First-principles data

At the DFT-HSE06 level, BaPdSiGe₂ (I4mm) (remark: without LO-TO splitting) shows a top optical phonon of 276 cm-1.
At the DFT-PBEsol level, Ti₇MnGe₄ (C2/m) ((001) biaxial strain, ε = +0.8%) (remark: without LO-TO splitting) shows a top optical phonon of 361 cm-1.
According to DFT-PBEsol, antifluorite lithium oxide (+2.25% [001]/[110] shear strain) (remark: without LO-TO splitting) has a top optical phonon of 538 cm-1. As measured, unstrained Li2O (antifluorite, Fm-3m) has a highest zone-centre phonon of 520 cm⁻¹ (powder, Raman spectroscopy).
At the DFT-r2SCAN level, NbCuZn (P6̄m2) (remark: without LO-TO splitting) shows a top optical phonon of 252 cm-1.
At the DFT-r2SCAN level, orthorhombic CsPbBr3 (Pnma) (+2.4% uniaxial strain along [100], other dimensions held) (remark: without LO-TO splitting) shows a top optical phonon of 146 cm-1.
According to DFT-PBEsol, 2H-cuprous aluminate (at a pressure of 8 GPa) (remark: without LO-TO splitting) has a top optical phonon of 871 cm-1. When CuAlO2 (delafossite, R-3m) at ambient pressure is measured, the highest zone-centre phonon is 767 cm⁻¹ (powder, Raman spectroscopy).
According to PET-OMat-S (machine-learned potential), Mg₃Y₆Cu₂Ni (Cmmm) (remark: without LO-TO splitting) has a top optical phonon of 230 cm-1.
According to SevenNet-0 (machine-learned potential), Ir₃CuAl₄ (P4/mmm) (remark: without LO-TO splitting) has a top optical phonon of 389 cm-1.
At the DFT-r2SCAN level, ordered Ga₀.₅In₀.₅P₀.₅Sb₀.₅ (I2₁2₁2₁) (remark: without LO-TO splitting) shows a top optical phonon of 319 cm-1.
At the DFT-HSE06 level, LaMgAuAg (R3m) (remark: without LO-TO splitting) shows a top optical phonon of 233 cm-1.
According to PET-OMAD-S (machine-learned potential), indium(I) selenide (P3̄m1) (cell parameters taken from In₂Te) (remark: without LO-TO splitting) has a top optical phonon of 102 cm-1.
According to DFT-r2SCAN, ordered Cs₀.₅Li₀.₅I (P4/nmm) (remark: without LO-TO splitting) has a top optical phonon of 321 cm-1.
At the DFT-r2SCAN level, Nb₃MoRu₂ (P4/mmm) (remark: without LO-TO splitting) shows a top optical phonon of 251 cm-1.
At the DFT-PBEsol level, Ta₃RuN₄ (P6̄m2) (remark: without LO-TO splitting) shows a top optical phonon of 640 cm-1.
According to SevenNet-0 (machine-learned potential), RhPt₂Cu (Pmmm) (cell parameters taken from CoPt₂Cu) (remark: without LO-TO splitting) has a top optical phonon of 203 cm-1.
According to DFT-HSE06, Y₂PtAg (Fm3̄m) (remark: without LO-TO splitting) has a top optical phonon of 171 cm-1.